Computed values

With PBE, we obtain for calcium difluoride (CaF2) (Fm-3m, No. 225) a computed direct gap E_g,dir of 7.288 eV. Experiment gives CaF2 (Fm-3m) a smallest direct gap of 12.1 eV (far-UV reflectance).
Calculations on AlBN2 (P3m1, No. 156) (P = 10 GPa) with PBE yield a computed direct gap E_g,dir of 4.964 eV.
Calculations on an ultrathin sheet of InSbSeTe2 with HSE03 yield a computed direct gap E_g,dir of 1.025 eV.
With PBE0@PBE, we obtain for Hf3S6Se2Zr (Cm, No. 8) (+2.4% (100) biaxial strain) a computed direct gap E_g,dir of 2.337 eV.